LaZnSbS (R-3m)
functional: MACE-MPA-0 (machine-learned potential)
remark: without LO-TO splitting
highest zone-center phonon frequency: 231 cm-1

PbNiBiF (P4/nmm), -0.75% uniaxial strain along [001]
functional: PBEsol
remark: doubtful: the k-mesh, or the interpolation on it, may be too coarse
density of states within about 0.2 eV of the Fermi level: 0.639 states/eV per atom

Bi<sub>6</sub>Se<sub>4</sub>S<sub>2</sub>Te<sub>3</sub> (C2/m)
functional: PET-MAD-S 1.6+D3(BJ) (machine-learned potential)
remark: without LO-TO splitting
highest zone-center phonon frequency: 223 cm-1

SrLi<sub>6</sub>Zn<sub>4</sub> (P-6m2)
functional: r²SCAN
density of states within about 0.4 eV of the Fermi level: 0.450 states/eV per atom

TaMo<sub>2</sub> (Fd-3m), keeping the TaV<sub>2</sub> lattice
functional: HSE06
density of states within about 0.2 eV of the Fermi level: 0.714 states/eV per atom

MgCu<sub>2</sub>In<sub>2</sub>S<sub>5</sub> (P1), ordered, space group P1
functional: PET-OMat-S (machine-learned potential)
shear modulus (Hill average): 22.94 GPa
Young's modulus (Hill average): 61.07 GPa
highest zone-centre vibration of the computed cell: 371.4 cm⁻¹
energy relative to the Cm order: 16.71 meV/atom
Poisson's ratio (Hill average): 0.331
longitudinal speed of sound in a polycrystal: 4.722 km/s

FeTe (Fm-3m)
functional: PBEsol
remark: not the ground state; doubtful
volume: 19.5 Å³/atom
lab value: FeTe (P63/mmc): volume 17.67 Å³/atom (diffraction)

InB<sub>3</sub>N<sub>4</sub> (Imm2)
functional: r²SCAN
remark: doubtful: the gap is so narrow that the bands may be inverted
hole mass (harmonic mean over directions): 0.556 m_e

BiSeBr (P21/m), on the lattice of BiSeI
functional: HSE06+D3
mean distance to the nearest neighbour: 2.865 Å
mean distance from the Br site to its 3 nearest neighbours: 3.120 Å

Mg4TiSnO8 (P-1)
functional: HSE06+BSE
binding energy of the lowest direct exciton: 1.284 eV
energy of the lowest bright exciton: 3.482 eV
refractive index at 589 nm with excitons: 2.017

In<sub>3</sub>GaAl<sub>4</sub>SbAs<sub>7</sub> (Pm)
functional: PET-OMat-S (machine-learned potential)
volume: 26.5 Å³/atom

LaNd<sub>2</sub>SnO (P4/mmm)
functional: r²SCAN
remark: doubtful: the cells may be in different spin or electronic states, so their differences needn't come from the stated change
density of states within about 0.2 eV of the Fermi level: 1.268 states/eV per atom
spin polarisation near the Fermi level: 67.53 %
largest spin moment on one atom: 3.201 μB

rhombohedral BaBiO3 (R-3), -3% uniaxial strain along [0001], other dimensions held
functional: SCAN+rVV10
calculated band gap: 0.33 eV

Ta<sub>2</sub>Ir (I4/mmm), +2% uniaxial deformation along [001], cell otherwise fixed
functional: MN12-L
density of states within about 0.2 eV of the Fermi level: 0.922 states/eV per atom
mean Fermi velocity: 3.917 10⁵ m/s

Fe6SiN2 (P-31m), at 15 GPa
functional: r²SCAN
remark: doubtful
volume: 10.3 Å³/atom

MnCo2B4 (Immm), spins 90° spiral
functional: HSE06
largest spin moment on one atom: 2.790 μB

SrAg2Pb2 (P4/nmm)
functional: r²SCAN
volume: 27.6 Å³/atom

NiAlF<sub>6</sub> (R-3)
functional: PBEsol
net magnetic moment: 0.12 μB/atom

fluorite-type AmO<sub>2</sub>, +2.25% (001) biaxial strain, out-of-plane dimension fixed
functional: PBEsol+SOC
remark: doubtful
density of states within about 0.2 eV of the Fermi level: 1.101 states/eV per atom

Mo<sub>4</sub>Ru<sub>5</sub>Ag (C2/m)
functional: HSE06
density of states within about 0.2 eV of the Fermi level: 0.479 states/eV per atom

SrCu<sub>2</sub>O<sub>2</sub> (I4<sub>1</sub>/amd), (100) in-plane biaxial strain of -2%
functional: PBEsol
volume: 14.1 Å³/atom

PtRhNiAl<sub>3</sub> (P4mm)
functional: PBEsol
formation energy: -0.89 eV/atom

rock-salt GeS (Fm-3m)
functional: MACE-MPA-0 (machine-learned potential)
volume: 20.3 Å³/atom
lab value: GeS (Pnma): volume 20.48 Å³/atom (diffraction)

FeB (Pnma)
functional: r²SCAN
net magnetic moment: 1.02 μB/atom
lab value: saturation moment per atom 0.56 μB (FeB type, bulk magnetic measurements)

CBrAs (R3m), -1% biaxial strain in the (0001) plane
functional: r²SCANh
calculated band gap: 3.87 eV

Pt<sub>4</sub>NiHg (P4/mmm)
functional: PBEsol
elastic constant C33: 281.3 GPa
elastic constant C44: 58.58 GPa
largest spin moment on one atom: 0.745 μB
orbital moment of the most magnetic element: 0.013 μB
Poisson's ratio (Hill average): 0.382
longitudinal speed of sound in a polycrystal: 4.039 km/s

C13H11Br2N2Sb (Cm), +0.8% biaxial strain in the (001) plane
functional: BEEF-vdW
calculated smallest direct gap: 2.049 eV

IrCu<sub>7</sub> (P-6m2)
functional: r²SCAN
formation energy: 0.26 eV/atom

Ba<sub>2</sub>MgAgAl<sub>4</sub> (C2/m), +1.6% uniaxial deformation along [010], cell otherwise fixed
functional: r²SCAN
density of states within about 0.2 eV of the Fermi level: 0.600 states/eV per atom
energy relative to the unstrained cell: 2.063 meV/atom
uniaxial stress, positive in tension: 1.337 GPa

AlAsSiS (P3m1)
functional: HSE06+D3
onset of strong absorption (10 per μm): 3.264 eV
reflectance at 589 nm: 22.67 %
refractive index at 589 nm: 2.818
extinction coefficient at 589 nm: 0.000
refractive index at 193 nm: 2.301
extinction coefficient at 193 nm: 1.978

TaRu (P4/mmm), at 4 GPa
functional: LAK
density of states within about 0.2 eV of the Fermi level: 0.885 states/eV per atom
mean Fermi velocity: 5.061 10⁵ m/s

SrPb<sub>2</sub>Br<sub>6</sub> (R-3m)
functional: r²SCAN
remark: doubtful: it includes the strain energy of another functional's geometry
formation energy: -1.63 eV/atom